Computed values

[PBE+D3(BJ)] AsClTi (P3m1): unit-cell parameter a = 3.457 Å, cell length c = 5.896 Å, mass density = 4.306 g/cc, average nearest-neighbor distance ⟨dNN⟩ = 2.501 Å, minimum first-shell distance around Cl = 2.553 Å, largest Cl–ligand distance in the first coordination shell = 2.553 Å
[PET-OMat-S (machine-learned potential)] NbO10Ta2V (Pm), +1% biaxial strain parallel to (100): strain energy Es = 3.380 meV/atom, half-trace of the in-plane stress tensor (compression negative) = 3.897 GPa
[GW (G0W0 from PBE)] CdHgS3Zn (P3m1): theoretical band gap = 1.05 eV
[PBE+U] F9Fe2V (P-3m1): V/N = 14.9 A^3/atom
[DFT (PBEsol)] cubic Laves phase Al2Sc, +3% biaxial strain parallel to (001) (remark: without LO-TO splitting): highest Γ-point phonon frequency = 440 cm-1
[DFT (PBEsol)] MnNaO2 (P2/c), -1.6% biaxial strain parallel to (010): V/N = 10.4 A^3/atom [observed: unstrained MnNaO2 (C2/m): volume 10.70 Å³/atom (diffraction)]
[rev-vdW-DF2] HfS2Se2Ti (P3m1): theoretical band gap = 0.00 eV
[DFT (PBE)] GeS, 2D slab, biaxial in-plane strain ε = +1%: IP = 5.13 eV
[DFT (PBE)] Ag2Al3 (P-3m1), -4.5% uniaxial strain along [0001]: V/N = 17.8 A^3/atom
[DFT (PBE)] ordered Mg0.625Zn0.375S (R3m), at 2.5 GPa: V/N = 17.0 A^3/atom
[Stillinger-Weber (force field)] ZnCd5Te6 (P31m), -1% biaxial strain in the (0001) plane: V/N = 32.6 A^3/atom
[CHGNet 0.3.0 (machine-learned potential)] Fe4MgPb (P-6m2), at 10 GPa: V/N = 13.8 A^3/atom